Simulation summary

Task: estimate the PET-OMat-S (machine-learned potential) result for Fe4PdPt5 (space group P4/mmm).
Answer: Voigt–Reuss–Hill shear modulus 77.18 GPa, E_Hill 203.4 GPa, c11 323.2 GPa, c12 74.34 GPa, c13 151.3 GPa and c33 273.6 GPa

Q: What does LDA give for a slab model of the (010) surface of Ni2Pt (ca. 11 Å thick)?
A: The DOS within ~0.2 eV of EF is 1.639 states/eV per atom, the spin polarization around the Fermi energy is -60.93 % and the highest spin moment of any atom is 0.730 Bohr magnetons.

Task: estimate the HSE06 result for Ba3CaO4 (space group Pm-3m).
Answer: D_calc 5.455 g/cm³, mean nearest-neighbour (NN) spacing 2.698 angstrom, unit-cell parameter a 5.396 angstrom, average distance from Ba to its 6 nearest neighbors 2.698 angstrom and average distance from Ca to its 6 nearest neighbors 2.698 angstrom

Q: What does PBEsol give for Ag2InS4Tl (space group I-4)?
A: The shear sound speed (polycrystalline) is 1.643 km s⁻¹ and the θD^el is 190.5 K.

Task: estimate the r2SCAN result for CoCuHf2 (space group P4/mmm).
Answer: atomic volume 16.2 A^3/atom

Q: What does WC give for GeMg2Se4 (space group I-42m)?
A: The electron effective mass is 0.74 mₑ.

Q: What does PBEsol give for a (10-10) slab of AlLa2Pd6 (space group P-3m1) (9.9 Å thick film)?
A: The specific surface energy is 1.44 J/m2.

Task: estimate the HSE06 result for lutetium at the indium position in corundum-type In2O3 (1 out of 12).
Answer: calculated largest energy gap near the Fermi level 2.916 eV and calculated electronic gap between occupied and empty levels 2.916 eV
Measurements on undoped In2O3 (corundum (α), R-3c) find an optical gap of 3.7 eV.

Task: estimate the HSEsol result for CuIn3Ir2Mg3 (space group P-62m) (remark: doubtful).
Answer: DOS within ~0.2 eV of EF 0.367 states/eV per atom

Q: What does r2SCAN give for Rb2YScS4 (space group P-3m1)?
A: The atomic volume is 25.9 A^3/atom.

Task: estimate the PBEsol result for BrHOSr (space group P63mc).
Answer: formation energy per atom -2.11 eV/atom

Q: What does SOGGA give for a (0001) slab of Al2Pt3 (space group P63/mmc) (6.5 Å thick film) (remark: doubtful: it includes the strain energy of another functional's geometry)?
A: The specific surface energy is 1.37 J/m2.

Task: estimate the HSE06 result for a neutral Na vacancy in NaICl2 (space group R-3m) (28-atom cell, from the pure elements) (remark: doubtful: it includes the strain energy of another functional's geometry).
Answer: ΔEf 4.13 eV

Task: estimate the HSE06 result for a neutral O interstitial in NaBe4As3 (space group R-3m) (32-atom cell, from the pure elements) (remark: doubtful: it includes the strain energy of another functional's geometry).
Answer: ΔEf -2.11 eV

Q: What does PBEsol give for Au substituting for Pt in IrPtCuAl (space group F-43m) (1 in 8)?
A: The substitution energy is 0.84 eV.

Q: What does PBEsol give for Al2AsInP2 (space group I-4m2)?
A: The lowest Γ-point phonon frequency excluding acoustic modes (imaginary reported as negative) is 77.47 cm^-1.

Task: estimate the HSE12s result for AlCTaZr (space group P63mc).
Answer: compression modulus 173 GPa

Task: estimate the HSE06 result for the (11-20) surface of KPF6 (space group R-3) (14.6 Å film).
Answer: calculated minimum vertical band gap 9.608 eV

Task: estimate the LDA result for bismuth at the silver position in AgAlS2 (space group P3m1) (1 out of 9) (remark: doubtful: the moment doesn't fit the electron count, so bands are partly filled on this k-mesh).
Answer: calculated largest energy gap near the Fermi level 0.708 eV and calculated electronic gap between occupied and empty levels 0.000 eV
In the lab, undoped AgAlS2 (I-42d) shows a band gap of 3.13 eV (single crystal, room-temperature gap).

Task: estimate the r2SCAN result for a neutral nitrogen monovacancy (site 2 of 5) in C2N5V2Zr5 (space group P1) (28-atom supercell).
Answer: average outward displacement of the defect's nearest neighbors 0.083 angstrom

Task: estimate the rev-vdW-DF2 result for AsP3 (space group R3m).
Answer: atomic volume 19.8 A^3/atom

Q: What does HSE12 give for a (110) slab of BeCd2O3 (space group Cmc21) (5.0 Å thick film)?
A: The calculated minimum vertical band gap is 3.188 eV.

Task: estimate the HSEsol result for CoNi2Si3 (space group P21/m).
Answer: calculated energy band gap 0.00 eV

Q: What does r2SCAN give for Ca3Ga2Pt4 (space group C2/m)?
A: The atomic volume is 21.0 A^3/atom.

Q: What does r2SCAN+D4 give for Al2Se6Zn3 (space group R3) (remark: doubtful: it includes the strain energy of another functional's geometry)?
A: The formation energy per atom is -0.91 eV/atom.

Task: estimate the PBEsol result for a neutral Pd vacancy in CePdSb2 (space group P4/nmm) (32-atom cell).
Answer: DOS within ~0.4 eV of EF 2.027 states/eV per atom

Task: estimate the HSE06+D3(BJ) result for Hg2Sb12Se7Te14 (space group R3) (far pair).
Answer: calculated largest energy gap near the Fermi level 0.555 eV

Task: estimate the HSE06 result for a (100) slab of Pt2Sn (space group I4/mmm) (3.9 Å thick film).
Answer: DOS within ~0.2 eV of EF 0.354 states/eV per atom

Q: What does PBEsol give for a (110) slab of half-Heusler CoSnTa (6.2 Å thick film)?
A: The calculated energy band gap is 0.00 eV.

Task: estimate the PBEsol result for selenium at the bromine position (site 2 of 2) in Br4Cs5H (space group Fmmm) (1 out of 12) (remark: doubtful).
Answer: total spin moment per cell 1 Bohr magnetons

Q: What does r2SCAN+rVV10 give for niobium at the scandium position in CoGaIrSc (space group F-43m) (1 out of 8)?
A: The substitution energy is 0.08 eV.

Q: What does vdW-DF-C09 give for CN2Zr4 (space group Imma) (remark: doubtful: it includes the strain energy of another functional's geometry)?
A: The Zr4N3–Zr4C3 mixing energy (Cmmm endmembers as reference) is -16.50 meV per atom.